{"compound": "Al3B2Sb5", "space_group": "I-4m2, #119", "system": "(001) biaxial strain, ε = -4.5%", "method": "sX-LDA", "theoretical min. direct gap [eV]": 0.530}
{"compound": "ordered Zn0.8Hg0.2Se0.2Te0.8", "space_group": "P1, #1", "system": "(001) in-plane biaxial strain of +2.4%, no out-of-plane cell relaxation", "method": "r2SCAN0", "theoretical min. direct gap [eV]": 2.205}
{"compound": "Ba2CdGe2O7", "space_group": "P-421m, #113", "system": "constrained to the Ba2CuGe2O7 lattice", "method": "HSE06 hybrid DFT", "theoretical min. direct gap [eV]": 4.888}
{"compound": "PbCO3", "space_group": "Pmmn", "system": "at 2 GPa", "observed": "PbCO3 (Pnma) at ambient pressure: band gap 4.4 eV", "method": "HSE06 hybrid DFT", "theoretical min. direct gap [eV]": 5.272}
{"compound": "AuCl3", "space_group": "P21/c, #14", "system": "under 1.5 GPa", "method": "PBEsol+D3(BJ)", "theoretical min. direct gap [eV]": 1.109}
{"compound": "ZnGaNO", "space_group": "Pca21", "system": "+3% uniaxial strain along [100]", "method": "HSE06 hybrid DFT", "theoretical min. direct gap [eV]": 2.568}
{"compound": "Be5Hg3S7Se", "space_group": "P3m1, #156", "system": "(10-10) biaxial strain, ε = +1.6%", "method": "DFT (PBEsol)", "theoretical min. direct gap [eV]": 0.170}
{"compound": "CoGeHfLi", "space_group": "F-43m, #216", "system": "constrained to the LiHfIrGe lattice", "method": "DD-r2SCANH", "theoretical min. direct gap [eV]": 2.063, "max. atomic spin moment m_s [μ_B]": 0.000}
{"compound": "rhombohedral perovskite AlLaO3", "system": "shear strain of +1.5% between the [0001] and [11-20] directions", "observed": "unstrained AlLaO3 (perovskite, R-3c): band gap 5.6 eV", "method": "HSE12s", "theoretical min. direct gap [eV]": 5.444, "median of the energy distribution of optical transitions [eV]": 10.96}
{"compound": "epsilon-MoO3", "system": "under uniaxial strain of +3% in the [100] direction", "observed": "MoO3 (orthorhombic alpha-MoO3, Pnma): smallest direct gap 3.2 eV (nanostructure, diffuse reflectance spectroscopy)", "method": "M08-SO", "theoretical min. direct gap [eV]": 7.819}
{"compound": "CuSb3Sr2Zn2", "space_group": "P63/mmc, #194", "system": "under 2 GPa", "method": "HSE12", "theoretical min. direct gap [eV]": 0.373}
{"compound": "Ca2Sb2SeSr2", "space_group": "I4/mmm, #139", "system": "constrained to the Ba2Ca2Sb2Se lattice", "method": "HSE06 hybrid DFT", "theoretical min. direct gap [eV]": 1.510, "hole effective mass m_h* harmonically averaged over directions [m0]": 0.373}
{"compound": "Cu2Se4SiSr", "space_group": "I222, #23", "method": "evGW@r2SCAN", "theoretical min. direct gap [eV]": 1.354, "median of the energy distribution of optical transitions [eV]": 6.167}
{"compound": "Pb2H2Cl4", "space_group": "P21/c", "method": "r2SCAN meta-GGA", "theoretical min. direct gap [eV]": 1.645}
{"compound": "ordered In0.5Al0.5Te", "space_group": "Pnma, #62", "method": "HSEsol", "theoretical min. direct gap [eV]": 0.335}
{"compound": "BiNa2Rb", "space_group": "Pmmn, #59", "method": "HSE06 hybrid DFT", "theoretical min. direct gap [eV]": 0.333}